Simulation summary

| Crystal | Space group | System | Functional | Average volume per atom [Å3/atom] | expt. |
|---|---|---|---|---|---|
| delta-Al3Ni2 | P-3m1 | - | DFT-r2SCAN | 13.5 | - |
| Mo2O5 | C2/m | - | r2SCAN+U | 13.8 | - |
| F6SnSr | P42/m | - | rev-vdW-DF2 | 14.8 | - |
| LiInTe2 | Pna21 | - | DFT-r2SCAN | 33.5 | - |
| Al7C7LaNaY | P3m1 | - | DFT-r2SCAN | 13.2 | - |
| AuK12O48Rb6Tm5V12 | C2/m | - | DFT-r2SCAN | 16.3 | - |
| LuNbO6Yb2 | P21/c | - | DFT-r2SCAN | 12.7 | - |
| AsNaReTe7W5 | P1 | - | DFT-r2SCAN | 25.0 | - |
| Cs2MgAuAs | P63/mmc | - | DFT-r2SCAN | 38.3 | - |
| Bi2ErSc | P-3m1 | - | r2SCAN+rVV10 | 29.1 | - |
| Y5Ge4Se14 | P-1 | - | r2SCAN+rVV10 | 27.3 | - |
| MgP2O6 | C2/c | no spin | DFT-r2SCAN | 11.3 | - |
| NiP2 | Pnnm | - | OFR2 | 13.7 | NiP2 (C2/c): volume 14.50 Å³/atom (diffraction) |
| CaGeO3 | R-3c | - | DFT-r2SCAN | 10.4 | CaGeO3 (Pnma): volume 10.32 Å³/atom (diffraction) |
| Ba7Ca8CdO16 | Pmn21 | - | r2SCAN0 | 17.2 | - |
| Li2N8Sc2ThZr4 | P-3m1 | - | DFT-r2SCAN | 11.9 | - |
| Ga3MgN12Sb3Zn5 | Pc | - | r2SCAN+rVV10 | 12.4 | - |
| AcAlCaHfO6 | Pc | - | DFT-r2SCAN | 12.2 | - |
| Ge2TeSe | R3m | - | HSEsol | 25.9 | - |
| NbTe4Ti | P21/m | - | r2SCAN+D4 | 27.3 | - |
| CuSiY | P63/mmc | - | DFT-r2SCAN | 18.6 | volume 18.49 Å³/atom (diffraction) |
| RbPtSb | P213 | - | DFT-r2SCAN | 30.9 | - |
| KCo2Al9 | P6/mmm | - | DFT-PBEsol | 17.4 | - |
| Ti12O25 | C2/m | - | DFT-r2SCAN | 11.6 | - |
| O12TiV4 | R-3 | - | DFT-r2SCAN | 15.5 | - |
| Ta15NbW16O87Te | Cm | - | r2SCAN+rVV10 | 15.6 | - |
| Na26Nb7O32Sc | P1 | - | DFT-r2SCAN | 12.1 | - |
| Ca7O8Pb | Fm-3m | - | DFT-r2SCAN | 14.3 | - |
| Ca2MgPd13Si2 | I4mm | - | DFT-r2SCAN | 16.1 | - |
| La2O6S | C2/c | - | DFT-r2SCAN | 13.8 | - |
| MgNiIn4Al4F30 | P-1 | - | r2SCAN+rVV10 | 11.7 | - |
| K2MgS4Si | P4/nbm | - | r2SCAN+rVV10 | 23.2 | - |